| compound | symmetry | method | result | experiment |
|---|---|---|---|---|
| triclinic iron tungstate (FeWO₄) | P1̄ | r2SCAN+U | average volume per atom 11.3 Å^3/atom | FeWO4 (P2/c): volume = 11.25 Å³/atom (diffraction) |
| cubic Os₃Th₄ | I4̄3d | r2SCAN meta-GGA | average volume per atom 24.8 Å^3/atom | - |
| orthorhombic WTaTiC₃ | Cmcm | r2SCAN meta-GGA | bulk modulus K 335 GPa | - |
| rhombohedral PdSi₉ | R3̄m | DFT (PBEsol) | magnetic moment 0.00 μB per atom | - |